Simulation summary

Q: What does PET-OMat-S (machine-learned potential) give for NbPtNi (space group #44) (remark: without LO-TO splitting)?
A: The highest zone-center phonon is 202 cm-1.

Q: What does LAK give for rutile SnO$_2$ (remark: without LO-TO splitting)?
A: The highest zone-center phonon is 761 cm-1.
When it is measured, the highest zone-centre phonon is 776 cm⁻¹ (rutile, B2g Raman).

Q: What does DFT (PBE) give for B1 PbS ((001) in-plane biaxial strain of -0.75%) (remark: doubtful; without LO-TO splitting)?
A: The highest zone-center phonon is 67 cm-1.
Experimentally, unstrained PbS (Fm-3m) has a highest zone-centre phonon of 65 cm⁻¹ (at 300 K).

Task: estimate the EAM (force field) result for PdCo$_5$ (space group #187) (remark: without LO-TO splitting).
Answer: highest zone-center phonon 310 cm-1

Q: What does DFT (PBE) give for TiRu (space group Pm-3m) (on the lattice of TiFe) (remark: without LO-TO splitting)?
A: The highest zone-center phonon is 286 cm-1.

Task: estimate the MACE-MPA-0 (machine-learned potential) result for LuAgV$_4$O$_{12}$ (space group #2) (remark: without LO-TO splitting).
Answer: highest zone-center phonon 953 cm-1

Task: estimate the DFT (PBE) result for MgZn$_2$SSe$_2$ (space group #164) (remark: without LO-TO splitting).
Answer: highest zone-center phonon 276 cm-1

Task: estimate the MACE-MPA-0 (machine-learned potential) result for GeCO$_4$ (space group #125) (remark: without LO-TO splitting).
Answer: highest zone-center phonon 896 cm-1

Task: estimate the DFT-LDA result for ScAl$_3$C$_3$ (space group #194) (remark: without LO-TO splitting).
Answer: highest zone-center phonon 798 cm-1

Task: estimate the MACE-MPA-0 (machine-learned potential) result for ordered Sn$_{0.2}$Ge$_{0.8}$Te (space group #139) (remark: without LO-TO splitting).
Answer: highest zone-center phonon 146 cm-1

Task: estimate the EAM (force field) result for FeCo2Pd (space group P4mm) (remark: without LO-TO splitting).
Answer: highest zone-center phonon 291 cm-1

Task: estimate the PET-MAD-S 1.6 (machine-learned potential) result for NbRu$_{11}$ (space group #155) (remark: without LO-TO splitting).
Answer: highest zone-center phonon 229 cm-1

Q: What does MACE-MPA-0 (machine-learned potential) give for CoPtGe2 (space group P21) (remark: doubtful: it relaxed to a cell whose proportions differ from the given one's by over 8%; without LO-TO splitting)?
A: The highest zone-center phonon is 243 cm-1.

Q: What does PET-OMat-S (machine-learned potential) give for CrTi$_2$HfN$_4$ (space group #10) (remark: without LO-TO splitting)?
A: The highest zone-center phonon is 613 cm-1.

Task: estimate the GFN1-xTB (tight binding) result for wurtzite Si$_{0.5}$Ge$_{0.5}$ (uniaxial strain ε = +1.2% along [11-20]) (remark: without LO-TO splitting).
Answer: highest zone-center phonon 331 cm-1
As measured, Si0.5Ge0.5 (diamond-type random alloy, Fd-3m) has a highest zone-centre phonon of 490 cm⁻¹ (film, 300 K, Raman scattering).

Task: estimate the DFT (PBE) result for LaNbO$_4$ (space group #88) (remark: without LO-TO splitting).
Answer: highest zone-center phonon 783 cm-1
As measured, LaNbO4 (C2/c) has a highest zone-centre phonon of 803 cm⁻¹ (at room temperature, by Raman spectroscopy, on a polycrystal).